Calculations on Cr2MoO6 (space group P312) with GGA-PBE yield a volume of 10.2 Å³/atom.

Calculations on Hg2Cd3S4Cl2 (space group Cm) with r2SCAN+rVV10 yield a volume of 26.7 Å³/atom.

Experimentally, Sr2CuWO6 (I4/m) has a volume of 12.32 Å³/atom (diffraction). With HSE, we obtain for double perovskite Sr2CuWO6 a volume of 12.4 Å³/atom.

Calculations on Ga2Zr3N4 (space group R-3m) with GGA-PBE yield a volume of 14.2 Å³/atom.

With r²SCAN, we obtain for Co2BeGe2 (space group I4/mmm) a volume of 11.9 Å³/atom.

With r²SCAN, we obtain for Li8PtO6 (space group R-3) a volume of 8.4 Å³/atom.

With r²SCAN, we obtain for MgCo2P2 (space group I4/mmm) a volume of 12.7 Å³/atom.

With r²SCAN, we obtain for Ba2SbI (space group Fm-3m) a volume of 39.2 Å³/atom.

Calculations on Ti3AgN (space group Cmcm) with r²SCAN yield a volume of 14.2 Å³/atom.

Experimentally, LiRhGa2 (Fm-3m) has a volume of 13.55 Å³/atom (diffraction). With r²SCAN, we obtain for Heusler LiRhGa2 a volume of 13.6 Å³/atom.

When La2O2Se (P-3m1) is measured, the volume is 20.44 Å³/atom (diffraction). With GGA-PBE, we obtain for La2O2Se (space group I4/mmm) a volume of 20.9 Å³/atom.

With r²SCAN, we obtain for Tl3VO4 (space group Ama2) a volume of 19.3 Å³/atom.

In the lab, AgOCN (P21/m) shows a volume of 14.89 Å³/atom (diffraction). Calculations on AgOCN (space group P2_1/m) with r²SCAN yield a volume of 14.9 Å³/atom.

With r²SCAN, we obtain for Sc3GeC (space group Pm-3m) a volume of 17.4 Å³/atom.

With r²SCAN, we obtain for LiAlB4 (space group P6/mmm) a volume of 8.6 Å³/atom.

In the lab, I (Cmce) shows a volume of 42.63 Å³/atom (diffraction). With r2SCAN+D3, we obtain for I (space group I4/mmm) a volume of 38.7 Å³/atom.